{"formula": "tetragonal BaYB12", "sg": "#123", "xc": "r2SCAN+rVV10", "density of states within about 0.4 eV of the Fermi level [states/eV per atom]": 0.067}
{"formula": "tetragonal YZr2Pt9", "sg": "#123", "case": "neutral missing Pt atom (VPt) (site 1 of 4), 24-atom host supercell", "xc": "r2SCAN+SOC", "density of states within about 0.4 eV of the Fermi level [states/eV per atom]": 0.366}
{"formula": "monoclinic PdAu2Sn2(001) slab", "sg": "#15", "case": "9.8 Å thick film", "xc": "HISS", "work function [eV]": 4.59}
{"formula": "τ-MnAl", "sg": "P4/mmm", "case": "Ag substituting for Mn, 1 in 16", "xc": "HSE06", "remark": "doubtful", "net spin moment of the cell [μB]": 54.38}
{"formula": "monoclinic Ga4N2PAs", "sg": "#8", "xc": "HSEsol", "density of states within about 0.4 eV of the Fermi level [states/eV per atom]": 0.065}
{"formula": "ZrTaC2", "case": "thin (010)-oriented layer, with a thickness of about 9 Å", "xc": "HSE06", "remark": "doubtful: this k-mesh is coarse for a metal", "work function [eV]": 3.46}
{"formula": "NbSn3S8", "case": "sheet", "xc": "PBEsol", "remark": "doubtful: the k-points may have missed a band edge, or a crossing of bands", "electron affinity [eV]": 5.68}
{"formula": "orthorhombic ordered BaSe0.5Te0.5", "sg": "#59", "xc": "HSE06", "formation energy [eV/atom]": -2.16}
{"formula": "monoclinic ordered Mg0.25Zn0.75LaSn", "sg": "#12", "xc": "PET-OMat-S (machine-learned potential)", "transverse speed of sound in a polycrystal [km/s]": 2.154, "elastic Debye temperature [K]": 237.0}
{"formula": "orthorhombic boron nitride (BN)", "sg": "#42", "observed": "BN (F-43m): volume 5.91 Å³/atom (diffraction)", "xc": "r2SCAN+rVV10", "volume [Å³/atom]": 8.9}
{"formula": "Zn3SeTe2", "sg": "Cc", "xc": "PBEsol", "lowest optical phonon at the zone centre (negative if imaginary) [cm⁻¹]": 44.30}
{"formula": "NaCu3ZrSe2S2", "sg": "Cmm2", "xc": "LMBJ", "hole mass (harmonic mean over directions) [m_e]": 1.162}
{"formula": "hexagonal Sc4InSnC2(11-20) slab", "sg": "#187", "case": "5.0 Å thick film", "xc": "AM05", "work function [eV]": 2.89}
{"formula": "TiSi2", "sg": "C2/c", "xc": "PBEsol", "density of states within about 0.4 eV of the Fermi level [states/eV per atom]": 0.283}
{"formula": "monoclinic ordered Ta0.5Nb0.5As0.5P0.5", "sg": "#8", "xc": "PET-MAD-S 1.6 (machine-learned potential)", "volume [Å³/atom]": 16.6}
{"formula": "tetragonal ordered Cd0.5Zn0.5Si0.5Ge0.5As2", "sg": "#82", "xc": "r²SCAN", "volume [Å³/atom]": 23.3}
{"formula": "monoclinic Ir3PtGe4", "sg": "#6", "xc": "r²SCAN", "lattice constant a [Å]": 5.574, "lattice constant b [Å]": 3.594, "lattice constant c [Å]": 6.296}
{"formula": "Hf5CuZn4", "sg": "P4/mmm", "case": "(110) surface, 9.2 Å film", "xc": "LDA", "density of states within about 0.2 eV of the Fermi level [states/eV per atom]": 1.052}
{"formula": "orthorhombic Mg5Rh6Sn", "sg": "#65", "xc": "rMS-RPBEl", "density of states within about 0.4 eV of the Fermi level [states/eV per atom]": 0.445}
{"formula": "BaCuBi", "sg": "I41md", "xc": "r²SCAN", "density of states within about 0.2 eV of the Fermi level [states/eV per atom]": 0.085}
{"formula": "ordered inverse spinel zinc orthotitanate", "case": "Hf-for-Ti substitution (HfTi), site fraction 1/4", "xc": "HSE06", "remark": "doubtful: it includes the strain energy of another functional's geometry", "substitution energy [eV]": -0.99}
{"formula": "triclinic Zr5Ni2", "sg": "#2", "case": "neutral antisite Ni on the Zr sublattice (NiZr) (site 3 of 3), 28-atom host supercell, Zr-rich regime", "xc": "HSE06", "remark": "doubtful: it includes the strain energy of another functional's geometry", "formation energy [eV]": 1.34}
{"formula": "orthorhombic tantalum pentoxide (Ta2O5)", "sg": "#59", "case": "Mn-for-Ta substitution (MnTa), 25% Mn substitution", "xc": "PBEsol+SOC", "net spin moment of the cell [μB]": 1.999, "largest spin moment on one atom [μB]": 1.950, "largest orbital moment on one atom, in size [μB]": 0.027}
{"formula": "monoclinic silicon ditelluride (SiTe2)", "sg": "#15", "xc": "rev-vdW-DF2", "volume [Å³/atom]": 33.5}